First-principles data

SiGe₅N₈ [Pm, no. 6], -0.75% strain applied along the [001] axis by HSE06@PBE => calculated smallest direct gap 4.051 eV
Sc₃InN₄ [Cmmm, no. 65] by GGA-PBE => bulk modulus 189 GPa
Au2CuSn3 [C2/m] by BLYP => volume 24.5 Å³ per atom
AlBiO₃ [R3m, no. 160], -1% equibiaxial strain in (0001) by PET-MAD-S 1.6 (machine-learned potential) => energy relative to the unstrained cell 2.708 meV/atom, mean in-plane stress, positive in tension -3.990 GPa
TaGaBa₂O₆ [P4/mmm, no. 123] by MACE-MPA-0 (machine-learned potential) => elastic constant C44 94.33 GPa
GaScN₂ [R3̄m, no. 166] by PET-OMAD-S (machine-learned potential) => volume 10.3 Å³ per atom
Heusler SnMnNi₂ by revPBE => net magnetic moment 1.02 μB per atom [measured: saturation moment per atom = 1.01 μB (L21)]
GeFe₂O₄ [Fd3̄m, no. 227], P = 6 GPa by r2SCAN meta-GGA => density of states within about 0.4 eV of the Fermi level 0.374 states/eV per atom, spin polarisation near the Fermi level -99.20 %, largest spin moment on one atom 3.451 μB [measured: GeFe2O4 (Fd-3m): ordered moment = 3 μB (for Fe, give or take 0.1, in a non-coplanar order with six propagation vectors, by neutron diffraction, on a single crystal)]
WMoS3Se [Cm], +2.25% shear strain between [001] and [010] by PBE+D3(BJ) (remark: without LO-TO splitting) => highest zone-center phonon frequency 438 cm⁻¹
BN [Fmm2, no. 42] by GW (G₀W₀@PBE) => calculated smallest direct gap 6.219 eV [measured: BN (hexagonal (layered), P63/mmc): smallest direct gap = 6.42 eV (film, 300 K, photocurrent excitation spectroscopy)]
HfGe₃O₈ [Immm, no. 71], lattice fixed to that of TiGe₃O₈ by HSE06 hybrid DFT => calculated smallest direct gap 3.675 eV
WTeSe, two-dimensional crystal, biaxial strain ε∥ = +1.5% by GGA-PBEsol => mean distance to the nearest neighbour 2.592 Å, height between the outermost atoms 3.725 Å, shortest distance from W to its first shell of neighbours 2.532 Å, longest distance from W to its first shell of neighbours 2.716 Å